Within DFT (PBEsol), ZnS (P63mc) is found to have a mean electron effective mass of 0.17 m_e. Experiment gives ZnS (phase not stated) an electron mass of 0.27 m_e (300 K, zincblende and wurtzite not distinguished).

Within PET-OMat-S (machine-learned potential), NbO2 (I41/amd, no. 141) (+1.5% biaxial strain in the (001) plane) is found to have a volume of 12.7 Å³/atom. Measurements on unstrained NbO2 (I41/a) find a volume of 11.69 Å³/atom (diffraction).

Within MACE-MPA-0+D3(BJ) (machine-learned potential), Mg3Cd2O5 (Immm) is found to have a volume of 11.0 Å³/atom.

Cd5HgS2Se4 (P3m1) was studied in DFT (PBE), where its lattice constant a equals 4.333 Å, its lattice constant c equals 21.22 Å, its density equals 5.500 g/cm³, its mean distance to the nearest neighbour equals 2.630 Å, its shortest distance from Hg to its first shell of neighbours equals 2.627 Å and its longest distance from Hg to its first shell of neighbours equals 2.715 Å.

SnMgO2 (P4mm, no. 99) was studied in r²SCAN+D3(BJ), where its hole mass (harmonic mean over directions) equals 1.615 m_e.

Within DFT (PBEsol), NbP (I41md, no. 109) (+0.5% biaxial strain in the (001) plane) is found to have a lattice constant a of 3.337 Å, a lattice constant c of 11.24 Å, a density of 6.571 g/cm³, a mean distance to the nearest neighbour of 2.522 Å, a shortest distance from Nb to its first shell of neighbours of 2.522 Å and a longest distance from Nb to its first shell of neighbours of 2.532 Å. In experiments on unstrained NbP (NbAs type, I41md), a = 3.33, c = 11.38 Å. In experiments on unstrained NbP (β, I41md), the density is 6.48 g/cm³.

Within SevenNet-0 (machine-learned potential), RhNiAl2 (P4/mmm) is found to have a lowest optical phonon at the zone centre (negative if imaginary) of 116.6 cm⁻¹.

Within DFT (PBE), TiCoAl2 (P3m1, no. 156) is found to have a net magnetic moment of 0.14 μB/atom.

InGaTe2 (P63mc, no. 186) was studied in SevenNet-l3i5+D3(BJ) (machine-learned potential), where its lowest optical phonon at the zone centre (negative if imaginary) equals 15.92 cm⁻¹.

Cu6AlGa (Pmm2, no. 25) (at 5 GPa) was studied in DFT (PBE), where its density of states within about 0.2 eV of the Fermi level equals 0.309 states/eV per atom.

Rb2KAsF6 (Fm-3m, no. 225) was studied in optB88-vdW, where its hole mass (harmonic mean over directions) equals 2.013 m_e.

InGaAl4N6 (Cm, no. 8) (-0.75% uniaxial strain along [010]) was studied in DFT (PBEsol), where its mean electron effective mass equals 0.25 m_e.

Within optB88-vdW, 3R-LiTiS2 (R-3m) is found to have a calculated band gap of 0.00 eV.

Within PW91, W (P63/mmc) (remark: doubtful) is found to have a mean Fermi velocity of 5.118 10⁵ m/s.

Within PBE+D3, wurtzite CuCl is found to have a calculated smallest direct gap of 0.628 eV. Experiment gives CuCl (F-43m) a band gap of 3.4 eV (direct).

Cu2O (Pn-3m) was studied in LDA+U, where its calculated band gap equals 0.82 eV. Measurements on Cu2O (Pn-3m) find a band gap of 2.2 eV (0 K).